Simulation summary

formula & symmetry & case & experimental value & functional & remark & maximum site-projected spin moment [μB] \\
\hline
rhombohedral Cr2S3 & - & - & ordered moment = 1.36 μB (β, for Cr, 4.2 K, Cr II site) & MS2 & - & 2.766 \\
GeCrTe3 & - & atomically thin sheet & - & DFT (PBE) & - & 2.849 \\
NaMnO2 & #2 & - & ordered moment = 2.92 μB (for Mn, neutron powder diffraction) & PBEsol+U & - & 3.756 \\
CoC2N2S2 & #12 & atomically thin sheet, 2L & - & r2SCAN+rVV10 & - & 0.906 \\
LiTl2InF6 & #225 & Sn_In center, substituted fraction x = 1/4 & - & DFT (PBE) & doubtful & 0.390 \\
L12 MnPt3 & #221 & (111) face, 8.9 Å thick film & - & DFT (r2SCAN) & - & 4.170 \\
VF3 & #167 & - & - & DFT (PBEsol) & - & 1.867 \\
FeSbO4 & - & (110) film, about 7 Å thick (on the ordered crystal's own axes) & - & DFT (PBE) & - & 2.596 \\
rutile-type CoF2 & - & (001) face, 4.8 Å thick film & - & PBE+U & - & 2.773 \\
Hf2TiCo3Ge2Si & #6 & - & - & DFT (PBE) & doubtful & 0.354 \\
KCl & - & Se_Cl center, substituted fraction x = 1/16 & - & DFT (PBE) & doubtful & 0.715 \\
MnSb2F12 & #2 & atomically thin sheet, 1 layer thick & - & hybrid DFT (HSE06) & - & 4.280 \\
tetragonal scheelite BiVO4 & - & Cl_O center, x_Cl = 6.25% & - & r2SCAN+rVV10 & doubtful: differences from other cells or methods may come from unequal k-meshes, smearings or other settings & 0.685 \\
VCrBr3Cl3 & - & atomically thin sheet & - & MS2 & - & 2.714 \\
Pb6Zr3Ti3O17Cl & Cm & - & - & hybrid DFT (HSE06) & doubtful & 0.001 \\
Mg2CoO4 & #227 & - & - & WC & - & 3.045 \\